How well do first-principles methods describe TaO (Fm-3m)?

Volume: calculated: DFT (PBEsol) 11 Å³/atom; DFT (r2SCAN) 11.12 Å³/atom; DFT-LDA 10.62 Å³/atom; TM 11.22 Å³/atom; SevenNet-0 (machine-learned potential) 11.44 Å³/atom; r2SCAN-L 11.31 Å³/atom; MS2 11.06 Å³/atom; hybrid DFT (HSE06) 10.98 Å³/atom; MACE-MPA-0 (machine-learned potential) 11.09 Å³/atom | lab: 10.50 Å³/atom (diffraction); 10.81 Å³/atom (diffraction)
Lattice constant a: calculated: DFT (r2SCAN) 4.463 Å | lab: 4.422 Å (NaCl type); 4.43 Å (rock-salt); 4.38 Å (diffraction)